DFT results

monoclinic CaI3SCN in P2_1/m by r²SCAN+rVV10 -> V/N 32.5 Å3/atom
trigonal TiZr2Ca3O9 in P3c1 by DFT-r2SCAN -> V/N 12.6 Å3/atom
BaPt in P63/mmc by DFT-r2SCAN -> V/N 38.3 Å3/atom
hexagonal GaVTiC in P-6m2 by DFT-r2SCAN -> V/N 12.6 Å3/atom
orthorhombic Ta2C in Pnnm by DFT-PBE -> V/N 13.9 Å3/atom; vs measured: Ta2C (P-3m1): volume = 13.77 Å³/atom (293 K, diffraction)
hexagonal CaSiBr in P-6m2 by r²SCAN+rVV10 -> V/N 27.4 Å3/atom
tetragonal TaTiH3 in P4/nmm by DFT-r2SCAN -> V/N 8.4 Å3/atom
tetragonal Be2SrP2 in I4/mmm by r²SCAN+rVV10 -> V/N 16.7 Å3/atom